First-principles data

* AlInO3 (R-3c, no. 167): PBEsol elastic stiffness coefficient c33 304.4 GPa, elastic stiffness coefficient c44 93.04 GPa, polycrystalline Poisson's ratio ν (Hill average) 0.328, longitudinal wave velocity of the polycrystalline aggregate 6.867 km/s, transverse elastic wave velocity in the polycrystal 3.474 km/s, Debye temperature derived from elastic moduli 539.0 K
* WN2 (P63/mmc, no. 194): r²SCAN elastic stiffness coefficient c33 1047 GPa, elastic stiffness coefficient c44 239.3 GPa, polycrystalline Poisson's ratio ν (Hill average) 0.242, longitudinal wave velocity of the polycrystalline aggregate 7.579 km/s, transverse elastic wave velocity in the polycrystal 4.419 km/s, Debye temperature derived from elastic moduli 688.9 K
* HfB2 (P6/mmm, no. 191), with the lattice vectors of TiB2: r²SCAN elastic stiffness coefficient c33 760.7 GPa, elastic stiffness coefficient c44 429.2 GPa, polycrystalline Poisson's ratio ν (Hill average) 0.179, longitudinal wave velocity of the polycrystalline aggregate 8.467 km/s, transverse elastic wave velocity in the polycrystal 5.296 km/s, Debye temperature derived from elastic moduli 849.9 K; vs experiment: unstrained HfB2 (P6/mmm): Poisson's ratio 0.12 (298 K), Debye temperature 550 K
* ordered In0.5Sc0.5N (P4/mmm, no. 123): PBE elastic stiffness coefficient c33 275.5 GPa, elastic stiffness coefficient c44 125.6 GPa
* HfZr2CN2 (I4/mmm, no. 139): PBEsol elastic stiffness coefficient c33 551.1 GPa, elastic stiffness coefficient c44 154.4 GPa, intraband plasma frequency ωp (isotropic average) 6.782 eV, intraband plasma frequency ωp (E ∥ ab) 7.204 eV, Drude ħω_p (c-axis component) 5.848 eV, product of resistivity and electron mean free path, averaged over directions 9.933 10⁻¹⁶ Ω m²
* CaYAsS (P4/mmm): rev-vdW-DF2 elastic stiffness coefficient c33 158.5 GPa, elastic stiffness coefficient c44 40.00 GPa
* CuSnP2 (I-42d): PBE elastic stiffness coefficient c33 94.04 GPa, elastic stiffness coefficient c44 27.94 GPa, polycrystalline Poisson's ratio ν (Hill average) 0.370, longitudinal wave velocity of the polycrystalline aggregate 4.600 km/s, transverse elastic wave velocity in the polycrystal 2.090 km/s, Debye temperature derived from elastic moduli 250.2 K
* GaBP2 (R3m, no. 160): LDA elastic stiffness coefficient c33 294.0 GPa, elastic stiffness coefficient c44 76.44 GPa, polycrystalline Poisson's ratio ν (Hill average) 0.209, Vickers hardness (empirical model) 12.62 GPa, longitudinal wave velocity of the polycrystalline aggregate 7.682 km/s, transverse elastic wave velocity in the polycrystal 4.657 km/s
* MoSSe (P3m1, no. 156): PBE+D3(BJ) elastic stiffness coefficient c33 64.10 GPa, elastic stiffness coefficient c44 21.14 GPa
* ordered Sc0.5Al0.5N (R-3m, no. 166), with the lattice vectors of InAlN2: PBEsol elastic stiffness coefficient c33 441.7 GPa, elastic stiffness coefficient c44 97.77 GPa, polycrystalline Poisson's ratio ν (Hill average) 0.223, longitudinal wave velocity of the polycrystalline aggregate 9.160 km/s, transverse elastic wave velocity in the polycrystal 5.468 km/s, Debye temperature derived from elastic moduli 824.8 K
* Be3Na2S4 (P-6m2, no. 187): PBEsol elastic stiffness coefficient c33 40.51 GPa, elastic stiffness coefficient c44 6.32 GPa, polycrystalline Poisson's ratio ν (Hill average) 0.286
* SnBaO2 (P4mm, no. 99): PBEsol elastic stiffness coefficient c33 43.11 GPa, elastic stiffness coefficient c44 37.68 GPa
* wurtzite ZnTe (P63mc, no. 186): revPBE elastic stiffness coefficient c33 82.78 GPa, elastic stiffness coefficient c44 17.72 GPa, polycrystalline Poisson's ratio ν (Hill average) 0.278, longitudinal wave velocity of the polycrystalline aggregate 3.605 km/s, transverse elastic wave velocity in the polycrystal 2.000 km/s, Debye temperature derived from elastic moduli 212.7 K; vs experiment: ZnTe (F-43m): Poisson's ratio 0.3, longitudinal speed of sound 3.8 km/s (298 K), Debye temperature 223 K
* ordered W0.25Mo0.75 (P4/mmm, no. 123): PBE elastic stiffness coefficient c33 487.2 GPa, elastic stiffness coefficient c44 112.8 GPa, polycrystalline Poisson's ratio ν (Hill average) 0.297, longitudinal wave velocity of the polycrystalline aggregate 6.016 km/s, transverse elastic wave velocity in the polycrystal 3.231 km/s, Debye temperature derived from elastic moduli 427.9 K
* wurtzite CdSe (P63mc): PBE elastic stiffness coefficient c33 73.30 GPa, elastic stiffness coefficient c44 12.67 GPa, polycrystalline Poisson's ratio ν (Hill average) 0.354, longitudinal wave velocity of the polycrystalline aggregate 3.480 km/s, transverse elastic wave velocity in the polycrystal 1.655 km/s, Debye temperature derived from elastic moduli 178.7 K; vs experiment: C33 84.51 GPa (wurtzite, single crystal, 298 K, adiabatic), C44 13.2 GPa (at room temperature, on a single crystal), Poisson's ratio 0.37, longitudinal speed of sound 3.86 km/s (single crystal, 300 K, piezoelectrically active mode), transverse speed of sound 1.54 km/s (300 K), Debye temperature 181 K
* WSSe (P-3m1, no. 164): optB88-vdW elastic stiffness coefficient c33 49.09 GPa, elastic stiffness coefficient c44 12.96 GPa, polycrystalline Poisson's ratio ν (Hill average) 0.228
* ordered Sn0.5Si0.5O2 (I-4, no. 82): PBE elastic stiffness coefficient c33 38.14 GPa, elastic stiffness coefficient c44 14.29 GPa, polycrystalline Poisson's ratio ν (Hill average) 0.227, longitudinal wave velocity of the polycrystalline aggregate 3.555 km/s, transverse elastic wave velocity in the polycrystal 2.112 km/s, Debye temperature derived from elastic moduli 263.3 K
* ZnMgSi2O6 (R3, no. 146): PBEsol elastic stiffness coefficient c33 321.6 GPa, elastic stiffness coefficient c44 64.61 GPa, polycrystalline Poisson's ratio ν (Hill average) 0.282, longitudinal wave velocity of the polycrystalline aggregate 8.606 km/s, transverse elastic wave velocity in the polycrystal 4.738 km/s, Debye temperature derived from elastic moduli 758.0 K
* ZrHfN2 (P-6m2): PBE elastic stiffness coefficient c33 528.7 GPa, elastic stiffness coefficient c44 112.0 GPa, intraband plasma frequency ωp (isotropic average) 4.868 eV, intraband plasma frequency ωp (E ∥ ab) 3.445 eV, Drude ħω_p (c-axis component) 6.882 eV, product of resistivity and electron mean free path, averaged over directions 13.65 10⁻¹⁶ Ω m²
* Tl4C3 (R-3m, no. 166): LDA elastic stiffness coefficient c33 117.6 GPa, elastic stiffness coefficient c44 26.79 GPa, polycrystalline Poisson's ratio ν (Hill average) 0.325, longitudinal wave velocity of the polycrystalline aggregate 3.434 km/s, transverse elastic wave velocity in the polycrystal 1.750 km/s, Debye temperature derived from elastic moduli 221.4 K
* AlGaCO (P3m1, no. 156): revPBE elastic stiffness coefficient c33 90.57 GPa, elastic stiffness coefficient c44 54.83 GPa, polycrystalline Poisson's ratio ν (Hill average) 0.271, longitudinal wave velocity of the polycrystalline aggregate 6.569 km/s, transverse elastic wave velocity in the polycrystal 3.684 km/s, Debye temperature derived from elastic moduli 524.8 K
* Mg4SnSiO8 (P3m1): PBEsol elastic stiffness coefficient c33 304.3 GPa, elastic stiffness coefficient c44 38.87 GPa, polycrystalline Poisson's ratio ν (Hill average) 0.336, longitudinal wave velocity of the polycrystalline aggregate 6.442 km/s, transverse elastic wave velocity in the polycrystal 3.204 km/s, Debye temperature derived from elastic moduli 477.3 K
* 1T-SnSSe: LDA elastic stiffness coefficient c33 40.18 GPa, elastic stiffness coefficient c44 14.87 GPa
* Bi2Te3 (R-3m): PBE+D3(BJ) elastic stiffness coefficient c33 50.51 GPa, elastic stiffness coefficient c44 35.44 GPa, polycrystalline Poisson's ratio ν (Hill average) 0.245; vs experiment: C33 47.68 GPa (single crystal, 300 K), C44 25 GPa (Brillouin scattering near the c axis)
* ordered Ga0.5Al0.5As (P3m1, no. 156), with the lattice vectors of GaAlP2: PBEsol elastic stiffness coefficient c33 205.9 GPa, elastic stiffness coefficient c44 29.56 GPa, polycrystalline Poisson's ratio ν (Hill average) 0.350, longitudinal wave velocity of the polycrystalline aggregate 5.736 km/s, transverse elastic wave velocity in the polycrystal 2.754 km/s, Debye temperature derived from elastic moduli 337.9 K
* BiTh2O2I (P4mm, no. 99): r²SCAN (remark: doubtful: it relaxed to a cell whose proportions differ from the given one's by over 8%) elastic stiffness coefficient c33 14.50 GPa, elastic stiffness coefficient c44 16.26 GPa, polycrystalline Poisson's ratio ν (Hill average) 0.139, longitudinal wave velocity of the polycrystalline aggregate 2.588 km/s, transverse elastic wave velocity in the polycrystal 1.676 km/s, Debye temperature derived from elastic moduli 185.7 K
* h-WO3 (P6/mmm, no. 191): PBEsol elastic stiffness coefficient c33 596.5 GPa, elastic stiffness coefficient c44 60.47 GPa
* SiH (P-3m1, no. 164): rev-vdW-DF2 elastic stiffness coefficient c33 13.51 GPa, elastic stiffness coefficient c44 9.73 GPa, polycrystalline Poisson's ratio ν (Hill average) 0.186
* InGaSe3 (R32), on the lattice of InGaS3: r²SCAN elastic stiffness coefficient c33 177.2 GPa, elastic stiffness coefficient c44 22.43 GPa, polycrystalline Poisson's ratio ν (Hill average) 0.406, longitudinal wave velocity of the polycrystalline aggregate 5.036 km/s, transverse elastic wave velocity in the polycrystal 2.004 km/s, Debye temperature derived from elastic moduli 248.1 K
* InTaO2 (P-6m2, no. 187): PW91 elastic stiffness coefficient c33 210.5 GPa, elastic stiffness coefficient c44 21.80 GPa, polycrystalline Poisson's ratio ν (Hill average) 0.277, longitudinal wave velocity of the polycrystalline aggregate 4.322 km/s, transverse elastic wave velocity in the polycrystal 2.400 km/s, Debye temperature derived from elastic moduli 327.2 K
* Al3PAs2 (P3m1), on the lattice of Ga3PAs2: PBEsol elastic stiffness coefficient c33 153.2 GPa, elastic stiffness coefficient c44 36.52 GPa, polycrystalline Poisson's ratio ν (Hill average) 0.280, longitudinal wave velocity of the polycrystalline aggregate 6.392 km/s, transverse elastic wave velocity in the polycrystal 3.535 km/s, Debye temperature derived from elastic moduli 420.0 K
* chalcopyrite ZnSiAs2: WC elastic stiffness coefficient c33 118.6 GPa, elastic stiffness coefficient c44 57.69 GPa, polycrystalline Poisson's ratio ν (Hill average) 0.275, longitudinal wave velocity of the polycrystalline aggregate 5.511 km/s, transverse elastic wave velocity in the polycrystal 3.071 km/s, Debye temperature derived from elastic moduli 365.6 K; vs experiment: Debye temperature 346.6 K (calorimetric, T to 0 K, heat capacity)